Calculated properties

Q: What does PBE give for KF in Fm-3m (remark: without LO-TO splitting)?
A: The highest Γ-point phonon frequency is 167 cm-1.
When it is measured, the highest zone-centre phonon is 185.8 cm⁻¹.

Task: estimate the PBEsol result for ordered InP$_{0.5}$Sb$_{0.5}$ in P3m1 (remark: without LO-TO splitting).
Answer: highest Γ-point phonon frequency 292 cm-1

Q: What does PBE give for CdGeN2 in R-3m (remark: without LO-TO splitting)?
A: The highest Γ-point phonon frequency is 570 cm-1.

Q: What does PBEsol give for CaNi$_{2}$Si$_{2}$ in I4/mmm (remark: without LO-TO splitting)?
A: The highest Γ-point phonon frequency is 361 cm-1.

Task: estimate the PBEsol result for NaCl (external pressure of 8 GPa) (remark: without LO-TO splitting).
Answer: highest Γ-point phonon frequency 259 cm-1
As measured, NaCl (Fm-3m) has a highest zone-centre phonon of 164 cm⁻¹ (film, far-infrared transmission).

Q: What does PBEsol give for AlBP2 in R3m (-0.8% uniaxial strain along [0001]) (remark: without LO-TO splitting)?
A: The highest Γ-point phonon frequency is 716 cm-1.

Q: What does PBEsol give for B2 YZn (remark: without LO-TO splitting)?
A: The highest Γ-point phonon frequency is 148 cm-1.

Q: What does PBEsol give for dyscrasite (Ag$_{3}$Sb) in Pmm2 (remark: without LO-TO splitting)?
A: The highest Γ-point phonon frequency is 155 cm-1.

Task: estimate the MACE-MPA-0 (machine-learned potential) result for B1 ZrC (remark: without LO-TO splitting).
Answer: highest Γ-point phonon frequency 359 cm-1
In experiments on ZrC (Fm-3m), the zone-centre TO phonon is 13 THz (zone-centre optical mode, TO and LO not distinguished).

Task: estimate the PBEsol result for Ruddlesden-Popper Sr2TiO4 in I4/mmm (-0.5% uniaxial strain along [001]) (remark: without LO-TO splitting).
Answer: highest Γ-point phonon frequency 565 cm-1
Experimentally, unstrained Sr2TiO4 (I4/mmm) has a highest zone-centre phonon of 578 cm⁻¹ (powder, Raman).

Task: estimate the PET-OMat-S (machine-learned potential) result for ordered Mg$_{0.5}$Zn$_{0.5}$O in P$\bar{6}$m2 (uniaxial strain ε = +1% along [1$\bar{1}$00]) (remark: without LO-TO splitting).
Answer: highest Γ-point phonon frequency 482 cm-1

Task: estimate the PET-MAD-S 1.6 (machine-learned potential) result for HfMoSi in P3m1 (remark: without LO-TO splitting).
Answer: highest Γ-point phonon frequency 422 cm-1